crystal & space group & system & functional & remark & result & observed \\
\hline
LaFe2Si2 & I4/mmm & - & RPBE & - & N(E) within ~0.2 eV of E_F 0.764 states/eV per atom & - \\
tetragonal BiSbO4 & P-4m2 & at 12 gigapascals & PBE & - & relative volume change -8.417 % & - \\
trigonal Te & P3_221 & - & r2SCAN & - & shear modulus (VRH average) 11.45 GPa; VRH Young's modulus 27.84 GPa; stiffness matrix element C11 20.75 GPa; stiffness matrix element C12 5.35 GPa; stiffness matrix element C13 16.85 GPa & shear modulus 16 GPa (trigonal), Young's modulus 41 GPa, C11 34.4 GPa (trigonal, single crystal, 298 K), C12 8.6 GPa (trigonal, single crystal), C13 24.9 GPa (trigonal, single crystal, 298 K) \\
hexagonal Mg4As2S & P-6m2 & P-6m2 atomic arrangement with 50% mixed pairs & PET-OMat-S (machine-learned potential) & - & E_rel (reference: P-6m2 ordering, 100% unlike pairs) 111.8 meV atom⁻¹ & - \\
Ru4GeSi & P-6m2 & - & r2SCAN & - & net spin moment 0.44 μB per atom & - \\
orthorhombic Mn2CrAs2O9 & Iba2 & - & PBE+U & - & maximum atom-resolved spin moment 4.610 μ_B & - \\
tetragonal BaTiO3 & P4mm & - & PBE & - & atomic volume 13.4 Å³ per atom & volume 12.86 Å³/atom (diffraction) \\
orthorhombic AlNbO4 & Pmma & - & PBE & - & D_calc 3.801 g/cm3; average distance from each atom to its closest neighbor 1.906 angstrom; lattice constant a 7.383 angstrom; lattice parameter b 3.074 angstrom; lattice constant c 7.079 angstrom; ⟨d⟩ from the Al site to its 7 NNs 2.113 angstrom & - \\
LiInTe2 & P3m1 & +1.5% biaxial strain in the (0001) plane & B3LYP & - & calculated E_g 0.92 eV & unstrained LiInTe2 (chalcopyrite, I-42d): band gap 1.46 eV \\
monoclinic In3GaTeSe3 & Cm & under uniaxial strain of -1% in the [001] direction & PET-MAD-S 1.6+D3(BJ) (machine-learned potential) & - & atomic volume 29.5 Å³ per atom & - \\
Lu2Fe21B6 & Fm-3m & - & PBE & - & lattice constant a 10.80 angstrom & - \\
WSSe & - & freestanding sheet, under an in-plane biaxial strain of +2.4% & PBEsol & doubtful & IP 5.74 eV & - \\
cubic InFeO3 & Pm-3m & - & PBE & doubtful: it includes the strain energy of another functional's geometry & formation energy per atom -0.98 eV atom⁻¹ & - \\
RuO2 & P42/mnm & - & GFN1-xTB (tight binding) & - & atomic volume 10.6 Å³ per atom & volume 10.45 Å³/atom (diffraction) \\
hexagonal MoWCo6 & P-6m2 & - & PBEsol & - & atomic volume 11.1 Å³ per atom & - \\
tetragonal Pb2ZnF6 & I4/mmm & at 5 gigapascals & optB88-vdW & - & m_h* (harmonic average over directions) 1.201 m0 & - \\
HgZn3S4 & P3m1 & -1.5% biaxial strain in the (0001) plane & LDA & - & average electron effective mass 0.11 m0 & - \\
rhombohedral Sc4Al3N7 & R-3m & -4.5% biaxial strain parallel to (0001) & PET-MAD-S 1.6 (machine-learned potential) & - & atomic volume 9.2 Å³ per atom & - \\
chalcopyrite ZnSiAs2 & - & -3% (100) biaxial strain, out-of-plane dimension fixed & HSE06@PBE & - & calculated E_g 1.51 eV & unstrained ZnSiAs2 (I-42d): band gap 1.75 eV \\
cubic Mo2CoAl & F-43m & at the lattice parameters of Cr2CoAl & PBE & - & mean Fermi speed 3.162 10⁵ m/s; maximum atom-resolved spin moment 0.000 μ_B & - \\
Ga3AlPAs3 & Amm2 & +0.8% uniaxial strain along [010] & LDA & - & calculated E_g 0.85 eV & - \\
MgZnSe2 & P3m1 & -0.8% biaxial strain in the (0001) plane & PET-OMAD-S+D3(BJ) (machine-learned potential) & - & frequency of the lowest Γ-point optical mode (negative values denote imaginary frequencies) 41.96 cm^-1 & - \\
SiSn & Iba2 & - & r2SCAN & - & D_calc 4.944 g/cm3; average distance from each atom to its closest neighbor 2.485 angstrom; lattice constant a 7.325 angstrom; lattice parameter b 7.332 angstrom; lattice constant c 7.343 angstrom; ⟨d⟩ from the Sn site to its 4 NNs 2.688 angstrom & - \\
BiVC2 & P63mc & - & PBE & doubtful: the gap is so narrow that the bands may be inverted & average electron effective mass 0.85 m0 & - \\
trigonal HfTiS4 & P-3m1 & -2% biaxial strain parallel to (0001) & PET-OMat-S+D3(BJ) (machine-learned potential) & without LO-TO splitting & top zone-centre optical mode 372 cm^-1 & - \\
tetragonal SiS2 & I-42d & -1.5% uniaxial strain along [100] & HSEsol & - & calculated lowest direct bandgap 3.962 eV & - \\
tetragonal SnMgS2 & P4/mmm & - & optB86b-vdW & - & N(E) within ~0.2 eV of E_F 0.045 states/eV per atom & - \\
monoclinic CdZn3O4 & Cm & - & vdW-DF2 & - & m_h* (harmonic average over directions) 0.326 m0 & - \\
ZnS & P63mc & +3% biaxial strain in the (0001) plane & PBEsol & - & lattice strain Δd/d_0 of the (0001) planes -1.765 % & - \\
rhombohedral Hg2SSe & R-3m & - & MACE-MPA-0 (machine-learned potential) & - & atomic volume 23.3 Å³ per atom & - \\
WS2 & P63/mmc & at 3 GPa & GW (G₀W₀@LDA) & doubtful: the k-points may have missed a band edge, or a crossing of bands & calculated lowest direct bandgap 2.415 eV & WS2 (P63/mmc): smallest direct gap 1.97 eV (roughly, as the A exciton's energy, at an unstated temperature, by spectroscopic ellipsometry, on exfoliated multilayer flakes) \\
trigonal HfTiTe4 & P-3m1 & under uniaxial strain of -1.5% in the [11-20] direction & PBE+D3(BJ) & - & calculated E_g 0.00 eV & - \\